{"compound": "Mo3InTe3", "space_group": "P63/m", "system": "+2% uniaxial strain along [11-20]", "method": "PET-OMAD-S (machine-learned potential)", "remark": "without LO-TO splitting", "top optical phonon [cm⁻¹]": 267}
{"compound": "AgB₂Li", "space_group": "P6̄m2, #187", "system": "at 6 GPa", "method": "RPBE+D3", "density of states within about 0.2 eV of the Fermi level [states/eV per atom]": 0.147}
{"compound": "CrFeAl2Ge2", "space_group": "P-4m2", "system": "+1% biaxial strain in the (100) plane", "method": "DFT-PBEsol", "density of states within about 0.2 eV of the Fermi level [states/eV per atom]": 0.453, "spin polarisation near the Fermi level [%]": -29.75, "largest spin moment on one atom [μB]": 1.830, "energy relative to the unstrained cell [meV/atom]": 2.247, "mean in-plane stress, positive in tension [GPa]": 2.515}
{"compound": "GeHfSi", "space_group": "Fdd2, #43", "system": "in the unit cell of TiGeSi", "method": "DFT-r2SCAN", "computed band gap [eV]": 0.00}
{"compound": "PbHg6S7", "space_group": "R3m", "method": "MACE-MPA-0 (machine-learned potential)", "energy of formation [eV per atom]": -0.16}
{"compound": "C₂CrMo", "space_group": "P6₃/mmc, #194", "system": "(0001)-plane biaxial strain: -1%", "method": "DFT-PBEsol", "volume [Å³ per atom]": 9.0}
{"compound": "indium monosulfide", "space_group": "C2/m, #12", "method": "PET-MAD-S 1.6+D3(BJ) (machine-learned potential)", "shear modulus (Hill average) [GPa]": 20.16, "Young's modulus (Hill average) [GPa]": 50.86, "Poisson's ratio (Hill average)": 0.262}
{"compound": "Ba₂O₉SrTi₃", "space_group": "Cm, #8", "system": "biaxially strained by +1% in the (001) plane, cell otherwise fixed", "method": "DFT-PBE", "computed band gap [eV]": 2.49}
{"compound": "Ge₂Ni₃PdSi₂", "space_group": "Pm, #6", "method": "DFT-PBEsol", "energy of formation [eV per atom]": -0.47}
{"compound": "HfZr", "space_group": "R3̄m, #166", "method": "DFT-PBEsol", "volume [Å³ per atom]": 21.8}
{"compound": "B8N7P", "space_group": "Cm", "system": "-1.6% uniaxial strain along [100]", "method": "RPBE", "computed band gap [eV]": 0.86}
{"compound": "YPd2Si2", "space_group": "I4/mmm", "method": "PET-MAD-S 1.6 (machine-learned potential)", "volume [Å³ per atom]": 16.9}
{"compound": "boron nitride", "space_group": "P6̄m2, #187", "experiment": "BN (F-43m): volume = 5.91 Å³/atom (diffraction)", "method": "GFN1-xTB (tight binding)", "volume [Å³ per atom]": 9.3}
{"compound": "rhodium dioxide", "space_group": "Fm3̄m, #225", "method": "DFT-PBE", "computed band gap [eV]": 0.00}
{"compound": "Cr₂HfN₄Zr", "space_group": "Pmm2, #25", "method": "DFT-PBE", "density of states within about 0.2 eV of the Fermi level [states/eV per atom]": 0.445, "spin polarisation near the Fermi level [%]": 28.81, "largest spin moment on one atom [μB]": 2.018}
{"compound": "hafnium disilicide", "space_group": "P6/mmm, #191", "method": "rev-vdW-DF2", "density of states within about 0.2 eV of the Fermi level [states/eV per atom]": 0.533, "mean Fermi velocity [10⁵ m/s]": 7.354, "energy relative to the Cmcm structure [meV/atom]": 427.0}
{"compound": "TaNbN2", "space_group": "Pmm2", "method": "DFT (LDA)", "energy of formation [eV per atom]": -1.84}
{"compound": "Br₂K₅N", "space_group": "P4/mmm, #123", "method": "r²SCAN+rVV10", "remark": "doubtful", "density of states within about 0.2 eV of the Fermi level [states/eV per atom]": 0.162}
{"compound": "NbMnCoAl", "space_group": "F-43m", "method": "DFT (LDA)", "lowest optical phonon at the zone centre (negative if imaginary) [cm⁻¹]": 220.6}
{"compound": "Mo₃Nb₂S₁₂V", "system": "sheet, under an in-plane biaxial strain of +3%", "method": "DFT-PBEsol", "work function [eV]": 6.13}
{"compound": "Mo₃Te₈W", "space_group": "Imm2, #44", "method": "DFT (LDA)", "hole mass (harmonic mean over directions) [m_e]": 1.375}
{"compound": "Ge₃Si₂Sn", "space_group": "Imm2, #44", "system": "uniaxial strain ∥ [010]: -2%", "method": "DFT (LDA)", "computed band gap [eV]": 0.23}
{"compound": "Al₃GaN₆Sc₂", "space_group": "Cm, #8", "method": "DFT-HSE06", "remark": "doubtful: it includes the strain energy of another functional's geometry", "energy relative to the C2/m order with 57% unlike pairs [meV/atom]": -24.28}
{"compound": "InGaNAs", "space_group": "R3m", "method": "MS2", "volume [Å³ per atom]": 18.8}
{"compound": "AlInO₆Sc₂", "space_group": "P6̄m2, #187", "system": "in the unit cell of Sc₂GaAlO₆", "method": "DFT-PBEsol", "mean electron mass [electron masses]": 0.63}
{"compound": "layered perovskite strontium pyroniobate", "space_group": "Cmc2₁, #36", "system": "(100)-plane biaxial strain: -1.5%", "experiment": "unstrained Sr2Nb2O7 (Cmc21): volume = 13.58 Å³/atom (diffraction)", "method": "PET-OMAD-S (machine-learned potential)", "volume [Å³ per atom]": 13.4}
{"compound": "BrClN₂Zr₂", "space_group": "Pmm2, #25", "system": "(001)-plane biaxial strain: +0.8%", "method": "HSE06@PBE", "computed band gap [eV]": 3.04}
{"compound": "NbO₆RuSr₂", "space_group": "C2/m, #12", "system": "(001)-plane biaxial strain: +0.8%", "method": "MACE-MPA-0 (machine-learned potential)", "volume [Å³ per atom]": 13.2}
{"compound": "CsCl-type lithium auride", "system": "(111)-plane biaxial strain: +3%", "method": "MACE-MPA-0 (machine-learned potential)", "volume [Å³ per atom]": 16.1}
{"compound": "SSeZr", "system": "sheet", "method": "HSE06@PBE", "computed smallest direct gap [eV]": 2.316}
{"compound": "CGe₈Si₇", "space_group": "Cm, #8", "system": "at 6 GPa", "method": "DFT-PBE", "volume [Å³ per atom]": 19.2}
{"compound": "B1-MoN", "space_group": "Fm-3m", "experiment": "MoN (P63mc): shear modulus = 190 GPa (ultrasonic sound velocities)", "method": "PET-OMat-S (machine-learned potential)", "remark": "doubtful: the cell is unstable against strain in DFT", "shear modulus (Hill average) [GPa]": 63.08, "Young's modulus (Hill average) [GPa]": 176.9, "elastic constant C11 [GPa]": 511.3, "elastic constant C12 [GPa]": 195.2, "elastic constant C44 [GPa]": 30.29, "Poisson's ratio (Hill average)": 0.402}